First-principles data

Ag2Cd2I3Cl3 (space group Cm); r²SCAN; atomic volume 30.5 Å3/atom
Pb4CoCuAg2N2 (space group #139); BEEF-vdW; atomic volume 21.4 Å3/atom
BaSrIrNiO6 (space group #216); vdW-DF-C09; atomic volume 12.4 Å3/atom
Sr3Cu2Mg2P4 (space group #164); r²SCAN; atomic volume 21.8 Å3/atom
SrAl2C2 (space group #164), biaxial ε_∥ = +2.4%, (0001) plane; rSCAN; atomic volume 14.7 Å3/atom
YInCO (space group P63mc); WC; atomic volume 15.4 Å3/atom
Ca2Cu2Ge2C (space group #12); PET-OMat-S (machine-learned potential); atomic volume 17.9 Å3/atom
scandium monoselenide (space group #194); SevenNet-l3i5 (machine-learned potential); atomic volume 20.9 Å3/atom; vs experiment: ScSe (Fm-3m): volume 20.09 Å³/atom (diffraction)
TaNbMoP3 (space group #146); PET-OMAD-S (machine-learned potential); atomic volume 15.0 Å3/atom
NbO-type tungsten mononitride, biaxial ε_∥ = +2%, (001) plane; LDA; atomic volume 11.7 Å3/atom; vs experiment: unstrained WN (P-6m2): volume 10.23 Å³/atom (diffraction)
Ga2B2As3Sb (space group #8); r²SCAN; atomic volume 19.1 Å3/atom
NaTlCdSe2 (space group #12); GGA-PBEsol; atomic volume 27.6 Å3/atom
HfZr2Se3S3 (space group #1); HSE06+D3(BJ); atomic volume 22.6 Å3/atom
Cs2MgCdBr6 (space group #225); HSE; atomic volume 33.0 Å3/atom
CaHfPt2Sn (space group #119); optB86b-vdW; atomic volume 21.8 Å3/atom
Hf2PtS5Se (space group #156), +1% [1-100] uniaxial strain; r2SCAN+D3(BJ); atomic volume 21.6 Å3/atom
SnGe3Si6 (space group #160), biaxial ε_∥ = -1.2%, (0001) plane; MACE-MPA-0 (machine-learned potential); atomic volume 22.2 Å3/atom
PdAuCuSn2 (space group P3m1); MS1; atomic volume 18.7 Å3/atom
LiLa2AuO2Te2 (space group #115), biaxial ε_∥ = -0.75%, (001) plane; HISS; atomic volume 21.5 Å3/atom
MgHg5S2Te4 (space group #156); MACE-MPA-0 (machine-learned potential); atomic volume 33.4 Å3/atom
LaRu2As2 (space group I4/mmm); r2SCAN+SOC; atomic volume 19.1 Å3/atom
MoAuAl (space group I4mm); PET-OMAD-S (machine-learned potential); atomic volume 15.4 Å3/atom
Sr2CoIrIn4 (space group Amm2); PET-OMat-S (machine-learned potential); atomic volume 24.4 Å3/atom
magnesium metasilicate post-perovskite (space group #63); MACE-MPA-0+D3(BJ) (machine-learned potential); atomic volume 8.2 Å3/atom; vs experiment: MgSiO3 (Pbca): volume 10.40 Å³/atom (diffraction)